Simulation summary

Cu$_2$SiSe$_4$ in I$\bar{4}$2m, tetragonal by r²SCAN -> computed band gap 0.0 eV
D019 WCo3 in P63/mmc, -0.8% biaxial strain in the (10-10) plane by GGA-PBEsol -> unit-cell edge length c 4.012 Å, calculated density 13.57 g/cc, average nearest-neighbor distance ⟨d$_{NN}$⟩ 2.454 Å, shortest Co nearest-neighbour distance 2.431 Å, longest Co bond length in the first coordination shell 2.608 Å, ε$_{zz}$ (z normal to the (10$\bar{1}$0) plane) 0.580 %; vs measured: unstrained WCo3 (D019, Ni3Sn type, P63/mmc): a = 5.11, c = 4.1 Å
MoCrIr6 in P4/mmm, -3% uniaxial strain along [100] by MS-PBEl -> net spin moment 0.2 μ_B/atom
PdF2 in Pa-3 by PET-OMat-S (machine-learned potential) -> V/N 13 Å3/atom; vs measured: PdF2 (P42/mnm): volume 13.87 Å³/atom (diffraction)